Simulation summary

Crystal, Symmetry, Case, experiment, Theory, Remark, Result
ScInAlN3, P3m1, +1% biaxial strain in the (0001) plane, -, GW (G₀W₀@r²SCAN), -, theoretical band gap 2.99 eV
ScNiAs, F-43m, -0.5% biaxial strain in the (001) plane, -, HSE06 hybrid DFT, -, theoretical band gap 0.70 eV
Be3HgS3Se, R3m, uniaxial strain ε = -2% along [11-20], -, r2SCAN meta-GGA, -, V/N 17.4 Å3/atom
ZrPt2SSe5, P3m1, -, -, r²SCAN+rVV10, -, V/N 22.2 Å3/atom
ordered Ba0.5Sr0.5I0.5Cl1.5, R3m, -, -, optB88-vdW, -, enthalpy of formation -2.63 eV atom⁻¹
CaC2N2Se2, C2/c, -, -, r2SCAN meta-GGA, -, enthalpy of formation -0.40 eV atom⁻¹
PbZnBeSiAs4, I-4, using the BeZnGeSiAs4 cell parameters, -, DFT (PBEsol), -, "near-Fermi-level density of states (DOS, window half-width ≈ 0.2 eV) 0.038 states/eV per atom"
ordered MoTe0.25S0.25Se1.5, Cm, -, -, rVV10, doubtful, electron effective mass 0.76 m0
Cu2SiSe2Te, Imm2, -, -, optB88-vdW, -, enthalpy of formation -0.20 eV atom⁻¹
La2CN2O2, P-3m1, -, -, DFT (PBEsol), -, min. optical phonon freq. at Γ (imag. as negative) 90.54 1/cm
Al4CN2O, I-42m, P = 6 GPa, -, DFT (PBEsol), without LO-TO splitting, highest phonon wavenumber at q = 0 (without LO–TO splitting) 847 1/cm
In3PtLa, I4mm, -2% (001) biaxial strain, -, HSE06 hybrid DFT, -, theoretical band gap 0.00 eV
rock-salt AgCl, Fm-3m, -, "a = 5.54 Å, density = 5.578 g/cm³", r2SCAN meta-GGA, -, lattice parameter along the a axis 5.545 Å; crystal density 5.583 g/cm³; average nearest-neighbor distance ⟨dNN⟩ 2.773 Å; shortest bond length from Cl to its first coordination sphere 2.773 Å; distance from Cl to its farthest first-shell neighbor 2.773 Å
ordered Cs0.5K0.5S, Imm2, -, -, HSE06 hybrid DFT, -, crystal density 2.498 g/cm³; average nearest-neighbor distance ⟨dNN⟩ 2.716 Å; lattice parameter along the a axis 4.990 Å; unit-cell parameter b 7.192 Å; c-axis length 8.747 Å; average distance from the K site to its 6 nearest neighbors 3.375 Å
Sn2Pb2MgS5, Imm2, -, -, r2SCAN meta-GGA, -, V/N 24.2 Å3/atom
Sr4GeSeI2, P2/m, using the Sr4GeTeI2 cell parameters, -, DFT (PBEsol), -, theoretical band gap 0.16 eV
ZnGa4As4S, R3m, -, -, r2SCAN meta-GGA, -, electron effective mass 0.07 m0
PdNiCa2, Fm-3m, using the Ca2PtPd cell parameters, -, HSEsol, "doubtful: the cells may be in different spin or electronic states, so their differences needn't come from the stated change", "near-Fermi-level density of states (DOS, window half-width ≈ 0.2 eV) 0.298 states/eV per atom"
BaSr2BPO3, P63mc, -, -, MS-PBEl, -, electron effective mass 2.12 m0
FeV2, P-3m1, -, -, DFT (PBEsol), without LO-TO splitting, highest phonon wavenumber at q = 0 (without LO–TO splitting) 317 1/cm
ordered In0.8Ga0.2As, Imm2, uniaxial strain ε = -2% along [100], "unstrained In0.8Ga0.2As (alloy, F-43m): highest zone-centre phonon = 250 cm⁻¹ (far-infrared reflectivity)", DFT (PBEsol), without LO-TO splitting, highest phonon wavenumber at q = 0 (without LO–TO splitting) 245 1/cm
MoGaB4, Immm, -, -, LDA (VWN), -, "near-Fermi-level density of states (DOS, window half-width ≈ 0.2 eV) 0.385 states/eV per atom"
PbAuTeF, P4/nmm, P = 6 GPa, -, HSE12s, -, theoretical minimum direct energy gap 1.568 eV
Cs2Cu2Cl2IBr, Amm2, "+4.5% uniaxial strain along [001], other dimensions held", -, HSE06 hybrid DFT, -, theoretical minimum direct energy gap 3.201 eV; ΔE vs. the undeformed cell 4.057 meV atom⁻¹; applied uniaxial stress (σ > 0 for tension) 0.784 GPa
ordered Ge0.3Si0.7, Imm2, uniaxial strain ε = +1% along [010], -, SevenNet-l3i5 (machine-learned potential), -, ΔE vs. the undeformed cell 0.748 meV atom⁻¹; applied uniaxial stress (σ > 0 for tension) 1.124 GPa
BiSCl, P3m1, -, "BiSCl (SbSI type, Pnma): band gap = 1.89 eV", vdW-DF3-opt2, -, theoretical band gap 1.57 eV
V2HfTa3C6, P4mm, -, -, PET-OMat-S (machine-learned potential), -, V/N 10.8 Å3/atom
InV2, I4/mmm, uniaxial strain ε = +3% along [001], -, DFT (PBEsol), -, "near-Fermi-level density of states (DOS, window half-width ≈ 0.2 eV) 0.704 states/eV per atom; mean Fermi velocity ⟨vF⟩ 3.534 10⁵ m/s; Drude plasma energy ħω_p averaged over directions 4.070 eV; ħω_p,ab 4.778 eV; ħω_p,c 2.011 eV; orientation-averaged ρλ product 12.35 10⁻¹⁶ Ω m²"
Al5Ti3, P4/mmm, using the Ti3Pd5 cell parameters, -, DFT-LDA, -, "near-Fermi-level density of states (DOS, window half-width ≈ 0.2 eV) 1.340 states/eV per atom"
PtMg2, I4/mcm, -, -, DFT-LDA, doubtful, "near-Fermi-level density of states (DOS, window half-width ≈ 0.2 eV) 0.239 states/eV per atom"
ordered CaSn2Se0.5S2.5, Cmmm, -, -, HSE06 hybrid DFT, -, V/N 24.7 Å3/atom
ordered W0.5Mo0.5O3, R3m, P = 2 GPa, -, HSE06 hybrid DFT, without LO-TO splitting, highest phonon wavenumber at q = 0 (without LO–TO splitting) 1104 1/cm